How well do first-principles methods describe NaFe3Al6Si6O21(BO3)3F (R3m)?

Density: lab: 3.31 g/cm³ (buergerite) | calculated: r²SCAN+U 3.34 g/cm³
Volume: lab: 10.45 Å³/atom (diffraction) | calculated: r²SCAN+U 10.48 Å³/atom